First-principles data

We ran r²SCAN+rVV10 on Bi₄O₇ (space group Pnma) (remark: without LO-TO splitting) and found that its highest optical phonon frequency at Γ is 652 1/cm. When Ba2NCl (space group R-3m) is calculated with r²SCAN+rVV10 (remark: without LO-TO splitting), the highest optical phonon frequency at Γ is 369 1/cm. We ran DFT (r2SCAN) on BF₄Rb (space group I4₁/amd) (remark: without LO-TO splitting) and found that its highest optical phonon frequency at Γ is 1097 1/cm. We ran hybrid DFT (HSE06) on Na₂O₃Ti (space group C2/m) (remark: without LO-TO splitting) and found that its highest optical phonon frequency at Γ is 792 1/cm. We ran DFT (r2SCAN) on LiNdO₆Ti₂ (space group Pbcm) (remark: without LO-TO splitting) and found that its highest optical phonon frequency at Γ is 880 1/cm. When GeNa₂O₅Ti (space group Ima2) is calculated with DFT (r2SCAN) (remark: without LO-TO splitting), the highest optical phonon frequency at Γ is 877 1/cm. When K₂O₆Se₂Zn (space group R3̄m) is calculated with r²SCAN+rVV10 (remark: without LO-TO splitting), the highest optical phonon frequency at Γ is 826 1/cm. When RbB3O5 (space group C2) is calculated with DFT (r2SCAN) (remark: without LO-TO splitting), the highest optical phonon frequency at Γ is 1409 1/cm. We ran r²SCAN+rVV10 on SnClF (space group P4/nmm) (remark: without LO-TO splitting) and found that its highest optical phonon frequency at Γ is 291 1/cm. When BiInTe₃ (space group R3̄m) is calculated with r²SCAN+rVV10 (remark: without LO-TO splitting), the highest optical phonon frequency at Γ is 158 1/cm. When Ba₂LuO₆Pa (space group Fm3̄m) is calculated with DFT (r2SCAN) (remark: without LO-TO splitting), the highest optical phonon frequency at Γ is 783 1/cm. We ran DFT (r2SCAN) on FeP₄ (space group C2/c) (remark: without LO-TO splitting) and found that its highest optical phonon frequency at Γ is 573 1/cm. When B₂C₂Sr (space group I4/mcm) is calculated with DFT (r2SCAN) (remark: without LO-TO splitting), the highest optical phonon frequency at Γ is 1248 1/cm. When zincospiroffite (O₈Te₃Zn₂) is calculated with hybrid DFT (HSE06) (remark: without LO-TO splitting), the highest optical phonon frequency at Γ is 777 1/cm. When KYO2 (space group R-3m) is calculated with DFT (r2SCAN) (remark: without LO-TO splitting), the highest optical phonon frequency at Γ is 480 1/cm. When CsKO₄Sc₂ (space group Pm) is calculated with DFT (r2SCAN) (remark: without LO-TO splitting), the highest optical phonon frequency at Γ is 526 1/cm. When GaAlP2 (space group P-4m2) is calculated with hybrid DFT (HSE06) (remark: without LO-TO splitting), the highest optical phonon frequency at Γ is 441 1/cm. When Ca₂F₆Mg (space group P312) is calculated with DFT (r2SCAN) (remark: without LO-TO splitting), the highest optical phonon frequency at Γ is 428 1/cm. We ran DFT (r2SCAN) on C₃HfN₆Zn (space group P6̄c2) (remark: without LO-TO splitting) and found that its highest optical phonon frequency at Γ is 2284 1/cm. We ran DFT (r2SCAN) on CaO₆Ta₂ (space group P3̄) (remark: without LO-TO splitting) and found that its highest optical phonon frequency at Γ is 766 1/cm. We ran DFT (r2SCAN) on AcO₃Sc (space group R3̄c) (remark: without LO-TO splitting) and found that its highest optical phonon frequency at Γ is 699 1/cm. When Al₂F₁₂GaNa₃ (space group P1) is calculated with DFT (r2SCAN) (remark: without LO-TO splitting), the highest optical phonon frequency at Γ is 693 1/cm. When chalcopyrite As₂SiZn (space group I4̄2d) is calculated with r²SCAN+rVV10 (remark: without LO-TO splitting), the highest optical phonon frequency at Γ is 400 1/cm. We ran r²SCAN+rVV10 on Be₂F₅Li (space group C222₁) (remark: without LO-TO splitting) and found that its highest optical phonon frequency at Γ is 941 1/cm. We ran DFT (r2SCAN) on γ-Ge₃N₄ (space group Fd3̄m) (remark: without LO-TO splitting) and found that its highest optical phonon frequency at Γ is 853 1/cm. Measurements on it find a highest zone-centre phonon of 856 cm⁻¹ (powder, Raman spectroscopy). We ran r²SCAN+rVV10 on SSn (space group I4₁/amd) (remark: without LO-TO splitting) and found that its highest optical phonon frequency at Γ is 297 1/cm. We ran r²SCAN+rVV10 on Li2PdI6 (space group C2/m) (remark: without LO-TO splitting) and found that its highest optical phonon frequency at Γ is 312 1/cm. We ran r²SCAN+rVV10 on O₃SnTh (space group P4/nmm) (remark: without LO-TO splitting) and found that its highest optical phonon frequency at Γ is 575 1/cm. We ran DFT (r2SCAN) on Cu₂P₂SSe (space group Cc) (remark: without LO-TO splitting) and found that its highest optical phonon frequency at Γ is 459 1/cm. We ran DFT (r2SCAN) on CsYS2 (space group R-3m) (remark: without LO-TO splitting) and found that its highest optical phonon frequency at Γ is 273 1/cm. When AsITe (space group P3m1) is calculated with r²SCAN+rVV10 (remark: without LO-TO splitting), the highest optical phonon frequency at Γ is 218 1/cm. We ran DFT (r2SCAN) on BaCdO2 (space group Pnma) (remark: without LO-TO splitting) and found that its highest optical phonon frequency at Γ is 484 1/cm.